Task: estimate the rVV10 result for rhombohedral S1 Se5 Sn3 [R3, #146] (remark: doubtful: the gap is so narrow that the bands may be inverted).
Answer: hole effective mass (harmonic mean over directions) 0.551 m_e

Q: What does HSE06 hybrid DFT give for V3MoW [Cmcm]?
A: The ΔE_f is -0.09 eV/atom.

Task: estimate the DFT (PBEsol) result for triclinic ordered InAl0.5Ga0.5BN3 [P1, #1].
Answer: polycrystalline transverse sound velocity 3.773 km s⁻¹ and Debye temperature from elastic constants 562.3 K

Q: What does DFT (PBEsol) give for tetragonal Mo2 Nb2 Ti1 [I4/mmm, #139]?
A: The theoretical band-gap energy is 0.00 eV.

Q: What does PET-OMAD-S (machine-learned potential) give for NaIrSe2 [R-3m]?
A: The bulk elastic modulus is 56 GPa.

Task: estimate the GFN1-xTB (tight binding) result for NiAs-type aluminum phosphide (at 8 GPa).
Answer: volume 16.2 Å³ per atom

Q: What does r2SCAN+D3(BJ)-ATM give for Ga2In3N5 [R3m]?
A: The hole effective mass (harmonic mean over directions) is 0.144 m_e.

Task: estimate the PET-OMat-S (machine-learned potential) result for cubic Al1 Cu1 Ir1 Ni1 [F-43m, #216].
Answer: bulk elastic modulus 195 GPa

Q: What does DD-RSH-CAM+SOC give for zinc-blende CdTe [F-43m] (-0.8% uniaxial strain along [110])?
A: The theoretical minimum direct band gap is 1.495 eV.
Measurements on unstrained CdTe (F-43m) find a band gap of 1.45 eV (bulk).

Task: estimate the WC result for tetragonal Co2 Mn1 Mo1 [P4/mmm, #123].
Answer: net spin moment 0.28 μ_B/atom

Q: What does DFT (PBEsol) give for MoAlB4 [P6/mmm] (-2.4% uniaxial strain along [1-100])?
A: The unit-cell edge length a is 2.920 angstrom, the unit cell dimension c is 6.727 angstrom, the density is 5.471 g/cm3, the average nearest-neighbor distance is 1.915 angstrom, the min. B–1NN distance is 1.689 angstrom and the longest B bond length in the first coordination shell is 1.704 angstrom.

Q: What does HSE06 hybrid DFT give for ZnO [P3m1] (+2.4% biaxial strain in the (0001) plane)?
A: The theoretical minimum direct band gap is 2.346 eV, the E_strain is 10.61 meV per atom and the mean biaxial stress (tension positive) is 5.839 GPa.
Measurements on unstrained ZnO (P63mc) find a band gap of 3.35 eV (300 K).

Task: estimate the TASK result for tetragonal Ge1 Mn2 Se4 [I-42m, #121].
Answer: net spin moment 0.00 μ_B/atom

Task: estimate the r2SCAN meta-GGA result for orthorhombic La2 S2 Se1 [Immm, #71].
Answer: polycrystalline transverse sound velocity 1.971 km s⁻¹ and Debye temperature from elastic constants 205.1 K

Q: What does MACE-MPA-0 (machine-learned potential) give for Ti3TaIn2 [P4/mmm] (at 5 GPa)?
A: The lowest optical phonon frequency at Γ (imaginary shown as negative) is 88.06 cm^-1.

Task: estimate the r2SCAN meta-GGA result for orthorhombic Ge6 Nb1 Ti2 [C222, #21].
Answer: λ_ep 0.302 and electron mean free path λ (300 K) 9.727 nm

Task: estimate the HSEsol result for tetragonal In1 La1 Li2 O4 [I-42m, #121].
Answer: single-crystal elastic constant C13 61.51 GPa, single-crystal elastic constant C33 109.7 GPa, single-crystal elastic constant C44 27.92 GPa, Poisson's ratio from the Hill-averaged bulk and shear moduli 0.336, polycrystalline longitudinal sound velocity 5.180 km s⁻¹ and polycrystalline transverse sound velocity 2.575 km s⁻¹

Q: What does DFT (PBEsol) give for orthorhombic Al1 Si2 Y2 [Immm, #71] (-1% biaxial strain in the (001) plane)?
A: The lowest optical phonon frequency at Γ (imaginary shown as negative) is 148.5 cm^-1.

Q: What does r2SCAN meta-GGA give for chalcopyrite magnesium silicon phosphide (-2% uniaxial strain along [110])?
A: The volume is 20.7 Å³ per atom.
Measurements on unstrained MgSiP2 (I-42d) find a volume of 20.65 Å³/atom (diffraction).

Q: What does SevenNet-l3i5 (machine-learned potential) give for trigonal Co3 Fe2 Sn1 [P-3m1, #164] (remark: without LO-TO splitting)?
A: The highest Γ-point phonon frequency is 257 cm^-1.

Task: estimate the WC result for tetragonal Ag1 Ba1 Ga1 Sn2 [I4mm, #107].
Answer: volume 26.1 Å³ per atom

Task: estimate the DFT (PBEsol) result for orthorhombic Be1 Se1 Te3 Zn3 [Amm2, #38].
Answer: hole effective mass (harmonic mean over directions) 0.226 m_e, arithmetic mean of the Voigt and Reuss shear moduli 28.47 GPa, modulus of elasticity (Hill average) 73.03 GPa, Poisson's ratio from the Hill-averaged bulk and shear moduli 0.283, polycrystalline longitudinal sound velocity 4.115 km s⁻¹ and polycrystalline transverse sound velocity 2.265 km s⁻¹

Task: estimate the HSE06 hybrid DFT result for tetragonal Al1 Ru2 Ta1 [I-4m2, #119].
Answer: ΔE_f -0.53 eV/atom

Q: What does r2SCAN meta-GGA give for niobium gallium carbide MAX phase [P63/mmc, #194] (+1.5% biaxial strain in the (0001) plane)?
A: The ε_⊥ (normal to the (0001) plane) is -1.444 %.